Simulation summary

ZnNb4C2P (space group P-6m2) by MACE-MPA-0 (machine-learned potential) -> bulk modulus 178 GPa
Li2MgGeSe4 (space group I-4) by PBEsol -> bulk modulus 34 GPa
Ga2Cu2ZrY (space group P-6m2) by PBEsol -> bulk modulus 105 GPa
Ba4Pt4ZnCd3 (space group Imm2) by PET-MAD-S 1.6 (machine-learned potential) -> bulk modulus 52 GPa
Zn3CdS3Se (space group P3m1) by PET-OMAD-S (machine-learned potential) -> bulk modulus 67 GPa
LuNaSb2O6 (space group R3) by PBEsol (remark: doubtful: two programs disagree under PBEsol) -> bulk modulus 64 GPa
PbSnAu2Cu2O4 (space group C2) by PBEsol -> bulk modulus 68 GPa
TlLi2AsBr6 (space group R-3) by PBEsol -> bulk modulus 16 GPa
Bi2Cr3 (space group R-3m) by PET-OMat-S (machine-learned potential) -> bulk modulus 68 GPa
Sc2Sr2O5 (space group P4/mmm) by PBEsol -> bulk modulus 122 GPa
CaRb2ClI3 (space group Immm) by MACE-MPA-0 (machine-learned potential) -> bulk modulus 13 GPa
SnGeC4 (space group P3m1) by PET-OMAD-S (machine-learned potential) -> bulk modulus 144 GPa
CaLaAgGa (space group F-43m) by HSE06 -> bulk modulus 48 GPa
Hg4SSe2Te (space group R3m) by PBEsol -> bulk modulus 50 GPa
ZrNbCGa (space group P-3m1) by PBEsol -> bulk modulus 162 GPa
LaAuSi (space group P63mc) by MACE-MPA-0 (machine-learned potential) (remark: doubtful) -> bulk modulus 67 GPa
SnC7Si4 (space group P1) by GFN1-xTB (tight binding) -> bulk modulus 117 GPa
Sn2Hf3SSe9 (space group P3m1) by rVV10 -> bulk modulus 35 GPa
NiMgP (space group P4/nmm) by LDA -> bulk modulus 123 GPa
BiRuSe (space group P2_1/c) by PET-OMat-S (machine-learned potential) -> bulk modulus 108 GPa
CoFe2Rh6Zr3 (space group C2/m) by r²SCAN (remark: not the ground state; doubtful) -> bulk modulus 191 GPa
Zn3PdRh2 (space group P4/mmm) by PET-OMat-S (machine-learned potential) -> bulk modulus 157 GPa
SnMn2Sr2Ge (space group Imma) by PET-OMat-S (machine-learned potential) (remark: not the ground state) -> bulk modulus 33 GPa
Mg3Pt2ZnSi2 (space group P3m1) by PET-OMat-S (machine-learned potential) -> bulk modulus 104 GPa
Y2MnFe3Al4C2 (space group Fmmm) by PET-OMat-S (machine-learned potential) -> bulk modulus 146 GPa
CdGeTeO6 (space group P312) by SevenNet-l3i5+D3(BJ) (machine-learned potential) -> bulk modulus 119 GPa
RhLiRbCsBr6 (space group P3m1) by PET-OMAD-S (machine-learned potential) -> bulk modulus 11 GPa
ZnMn4Hf (space group F-43m) by MACE-MPA-0 (machine-learned potential) -> bulk modulus 150 GPa
trigonal barium disilicide, at 2 GPa by PBEsol -> bulk modulus 67 GPa [measured: BaSi2 (Pnma): bulk modulus 27.94 GPa (powder, high-pressure X-ray diffraction)]
CdHg4Se3Te2 (space group Imm2) by SOGGA -> bulk modulus 49 GPa
W3NbTa2C4 (space group Pm) by PBEsol -> bulk modulus 322 GPa
TiZrZn2N4 (space group P2/m) by PET-MAD-S 1.6 (machine-learned potential) -> bulk modulus 202 GPa